Q: What does MACE-MPA-0 (machine-learned potential) give for tetragonal Sc2YLaO6 in P4/mmm?
A: The cell volume per atom is 13 Å³ per atom.

Task: estimate the PBE result for orthorhombic TiSiO4 in Cmmm (-1.6% biaxial strain in the (010) plane).
Answer: cell volume per atom 9 Å³ per atom

Q: What does SevenNet-0 (machine-learned potential) give for monoclinic ZrCu2CaS4 in Pc?
A: The cell volume per atom is 19 Å³ per atom.

Task: estimate the PBE result for trigonal RuHfN2 in P-3m1.
Answer: cell volume per atom 11 Å³ per atom

Q: What does PBEsol give for hexagonal Sr2BaCl6 in P-6 (-3% biaxial strain in the (0001) plane)?
A: The cell volume per atom is 25 Å³ per atom.

Task: estimate the PBE result for monoclinic NiPtGeSi in Pm (+2.4% biaxial strain in the (001) plane).
Answer: cell volume per atom 15 Å³ per atom

Task: estimate the LDA result for PbBi2SnO6 in R3 (-1% biaxial strain in the (10-10) plane).
Answer: cell volume per atom 15 Å³ per atom

Q: What does GFN1-xTB (tight binding) give for monoclinic Si3C5 in Cm (remark: doubtful: it relaxed to a cell whose proportions differ from the given one's by over 8%)?
A: The cell volume per atom is 11 Å³ per atom.

Q: What does PBE+U give for orthorhombic CrTiAg2O4 in Imma?
A: The cell volume per atom is 13 Å³ per atom.

Q: What does LDA give for Ni4Hg3Si3 in Pm?
A: The cell volume per atom is 14 Å³ per atom.

Q: What does SevenNet-0 (machine-learned potential) give for trigonal Al3P2Sb in P3m1?
A: The cell volume per atom is 23 Å³ per atom.

Task: estimate the r2SCAN result for rhombohedral Zr3C in R-3c.
Answer: cell volume per atom 19 Å³ per atom

Task: estimate the PBE+D3(BJ) result for orthorhombic AlB5P6 in Amm2.
Answer: cell volume per atom 16 Å³ per atom

Q: What does MACE-MPA-0 (machine-learned potential) give for Ti4Co7Ge6 in Im-3m?
A: The cell volume per atom is 13 Å³ per atom.

When unstrained PbF2 (Fm-3m) is measured, the volume is 18.02 Å³/atom (diffraction).
Task: estimate the PET-OMAD-S (machine-learned potential) result for cubic PbF2 in Fm-3m (+1.2% biaxial strain in the (001) plane).
Answer: cell volume per atom 17 Å³ per atom

Q: What does MEAM (force field) give for orthorhombic PdCo2 in Immm (+1.5% biaxial strain in the (001) plane)?
A: The cell volume per atom is 13 Å³ per atom.

Q: What does rev-vdW-DF2 give for hexagonal WPCl in P-6m2 (at 1 GPa)?
A: The cell volume per atom is 17 Å³ per atom.

As measured, SnPbO3 (Fd-3m) has a volume of 15.39 Å³/atom (diffraction).
Q: What does PBEsol give for cubic perovskite SnPbO3?
A: The cell volume per atom is 14 Å³ per atom.

As measured, SbTaO4 (Pnna) has a volume of 13.37 Å³/atom (diffraction).
Task: estimate the PBEsol result for orthorhombic SbTaO4 in Cmmm.
Answer: cell volume per atom 13 Å³ per atom

Measurements on unstrained ZrLi2TeO6 (R3) find a volume of 10.70 Å³/atom (diffraction).
Task: estimate the SevenNet-0 (machine-learned potential) result for rhombohedral ZrLi2TeO6 in R3 (-0.8% biaxial strain in the (0001) plane).
Answer: cell volume per atom 11 Å³ per atom

Task: estimate the r²SCAN+D3(BJ) result for trigonal NbSeS in P-3m1.
Answer: cell volume per atom 21 Å³ per atom

Experiment gives ZnTe (P63mc) a volume of 27.59 Å³/atom (diffraction).
Task: estimate the PBE+D3 result for hexagonal ZnTe in P6_3mc.
Answer: cell volume per atom 29 Å³ per atom

Task: estimate the PBEsol result for rhombohedral Pd2AgSb in R-3m (at 4.5 GPa).
Answer: cell volume per atom 16 Å³ per atom

Q: What does PBEsol give for rhombohedral NbAl2MgO6 in R32?
A: The cell volume per atom is 9 Å³ per atom.

Task: estimate the MACE-MPA-0 (machine-learned potential) result for ZrLi in Pm-3m.
Answer: cell volume per atom 19 Å³ per atom

Q: What does MACE-MPA-0 (machine-learned potential) give for orthorhombic ordered Ba0.5Ca0.5TiO3 in Pmm2?
A: The cell volume per atom is 13 Å³ per atom.

In the lab, CuSn (P63/mmc) shows a volume of 19.33 Å³/atom (diffraction).
Q: What does PET-OMat-S (machine-learned potential) give for tetragonal CuSn in P4/nmm?
A: The cell volume per atom is 19 Å³ per atom.

Task: estimate the PET-OMat-S (machine-learned potential) result for Co2RuSi in Fm-3m.
Answer: cell volume per atom 12 Å³ per atom

Task: estimate the PBE result for Fe3Pt2Pd3 in P-4m2.
Answer: cell volume per atom 14 Å³ per atom

Q: What does MACE-MPA-0 (machine-learned potential) give for V5P4Br4 in Cm?
A: The cell volume per atom is 20 Å³ per atom.

When unstrained Rb2Se3 (Cmc21) is measured, the volume is 34.02 Å³/atom (diffraction).
Q: What does PBEsol give for orthorhombic Rb2Se3 in Cmc2_1 (-1.5% uniaxial strain along [010])?
A: The cell volume per atom is 32 Å³ per atom.

Q: What does PBEsol give for trigonal Ni2Co4FeMn in P3m1 (+2% biaxial strain in the (0001) plane)?
A: The cell volume per atom is 11 Å³ per atom.